Li3BrF6 in No. 8
functional: HSE06
atomic volume: 11.8 Å³/atom

Co2NiBe2B in Cmcm
functional: r²SCAN
atomic volume: 8.1 Å³/atom

LiAsTe2 in No. 166
functional: r2SCAN+rVV10
atomic volume: 25.3 Å³/atom

LaGaAl in No. 187
functional: LDA
atomic volume: 23.1 Å³/atom

Zr2NCl2 in No. 164
functional: r2SCAN+rVV10
atomic volume: 17.9 Å³/atom

GaAlSnO5 in C2/m
functional: HSE06
atomic volume: 12.1 Å³/atom

LiMgHgCd in No. 216
functional: r²SCAN
atomic volume: 19.2 Å³/atom

AcNi2Bi2 in P4/nmm
functional: r²SCAN
atomic volume: 23.0 Å³/atom

TlIO3 in No. 160
functional: r2SCAN+rVV10
atomic volume: 17.8 Å³/atom

Ca3Sc2Ti3O12 in No. 230
functional: r²SCAN
atomic volume: 12.7 Å³/atom

Na2Ca3Al2F14 in I213
functional: r2SCAN+rVV10
atomic volume: 12.4 Å³/atom
experiment: volume 12.85 Å³/atom (diffraction)

SiB2N3 in Imm2
functional: r²SCAN
atomic volume: 11.4 Å³/atom

Ca2Mg3Cd in P63/mmc
functional: r²SCAN
atomic volume: 26.9 Å³/atom

SrLaAuPb in F-43m
functional: r2SCAN+rVV10
atomic volume: 29.8 Å³/atom

BaTi(PO4)2 in C2/m
functional: r2SCAN+rVV10
atomic volume: 13.6 Å³/atom

Na2LiAlF6 in Pnma
functional: r2SCAN+rVV10
atomic volume: 11.3 Å³/atom
experiment: Na2LiAlF6 (P21/c): volume 10.63 Å³/atom (293 K, diffraction)